Calculated properties

| formula | space group | case | functional | remark | result | measured |
|---|---|---|---|---|---|---|
| GeBi2Te4 | - | atomically thin sheet | DFT-PBEsol | - | lattice constant a 4.260 Å; mean distance to the nearest neighbour 2.998 Å; height between the outermost atoms 11.11 Å | - |
| Ni2RuIrSi4 | Pm | - | DFT-PBEsol | - | density 8.496 g/cm³; mean distance to the nearest neighbour 2.344 Å; lattice constant a 5.479 Å; lattice constant b 3.002 Å; lattice constant c 6.215 Å; β of the conventional cell 90.51 ° | - |
| GaSe | Fm-3m | - | DFT (LDA) | - | bulk modulus 75 GPa | GaSe (P-6m2): bulk modulus = 35.5 GPa (synchrotron X-ray diffraction in a diamond anvil cell) |
| Al3PAs2 | P63mc | on the lattice of Ga3PAs2 | LAK | - | calculated smallest direct gap 2.745 eV | - |
| GaBiAsSb | R3m | - | DFT-PBE | - | volume 26 Å³ per atom | - |
| MoNb2O6 | P42/mnm | -1.5% uniaxial strain along [001] | DFT-r2SCAN | - | mean transverse strain 0.442 % | - |
| fcc Au | - | - | DFT-r2SCAN | - | density of states within about 0.2 eV of the Fermi level 0.270 states/eV per atom; mean Fermi velocity 14.27 10⁵ m/s; shear modulus (Hill average) 18.08 GPa; Young's modulus (Hill average) 52.19 GPa; elastic constant C11 168.6 GPa; elastic constant C12 147.3 GPa | shear modulus = 27 GPa, Young's modulus = 79 GPa (annealed), C11 = 186 GPa (fcc, single crystal, 298 K), C12 = 166 GPa (single crystal) |
| AlW3Mo4 | P2 | +2.4% shear strain between [010] and [100] | DFT-r2SCAN | - | mean distance to the nearest neighbour 2.694 Å; shortest distance from W to its first shell of neighbours 2.687 Å; longest distance from W to its first shell of neighbours 2.760 Å | - |
| MnAgRbF6 | Imma | - | DFT-r2SCAN | - | largest spin moment on one atom 3.340 μB | - |
| ordered AlP0.75As0.25 | I-42m | -1% biaxial strain in the (001) plane | DFT-PBEsol | - | mean electron effective mass 0.30 electron masses | - |
| zinc-blende ZnS | F-43m | -1.6% uniaxial strain along [110] | DFT-PBE | - | volume 20 Å³ per atom | unstrained ZnS (F-43m): volume = 19.09 Å³/atom (diffraction) |
| SnGe4 | I-4m2 | - | SevenNet-l3i5 (machine-learned potential) | - | shear modulus (Hill average) 20.04 GPa; Young's modulus (Hill average) 53.69 GPa; elastic constant C11 83.30 GPa; elastic constant C12 40.26 GPa; elastic constant C13 43.28 GPa; elastic constant C33 81.72 GPa | - |
| quadruple perovskite V4Cu3CaO12 | - | - | DFT-PBE | doubtful | spin polarisation near the Fermi level 27.92 % | - |
| Sn2SSe | Pmn21 | at 6 GPa | DFT (LDA) | - | lowest optical phonon at the zone centre (negative if imaginary) 38.67 cm⁻¹ | - |
| Ge2HfN4 | Pm | +3% biaxial strain in the (010) plane | DFT-PBEsol | - | calculated band gap 1.2 eV | - |
| SnPbCu2Te4 | I-4 | +2.4% biaxial strain in the (100) plane, other dimensions held | DFT-PBEsol | - | mean distance to the nearest neighbour 2.695 Å; shortest distance from Sn to its first shell of neighbours 2.908 Å; longest distance from Sn to its first shell of neighbours 2.912 Å | - |